Simulation summary

orthorhombic YbZn₂ (No. 74); r2SCAN meta-GGA; cell volume per atom 19.6 A^3/atom [experiment: volume 21.13 Å³/atom (diffraction)]
3R-Ta₂CS₂ (No. 166); r2SCAN meta-GGA; width of the energy window where the principal components of Re ε differ in sign 0.00 eV; C* (CIE L*C*h) 7; L* 69; a* (redness/greenness) -5; CIE 1976 colour parameter b* 5; minimum plasma frequency over polarization directions 1.87 eV
cubic WH₂ (No. 225); r2SCAN meta-GGA; formation energy per atom 0.35 eV/atom
cubic antiperovskite Mn₃AgN; r2SCAN meta-GGA; mass density 7.31 g/cm3; cohesive energy 3.79 eV/atom; density of states at the Fermi energy 0.249 per eV per atom
orthorhombic SrMg₂Se₃ (No. 36); r2SCAN meta-GGA; static ε_r 7.8
Mn2SbTe (P-6m2); r2SCAN meta-GGA; formation energy per atom -0.31 eV/atom
monoclinic InSb₂Se₄Br (No. 12); r²SCAN+rVV10; magnetic moment per atom 0.00 μ_B/atom
SrMgF4 (Cmcm); r2SCAN meta-GGA; formation energy per atom -3.98 eV/atom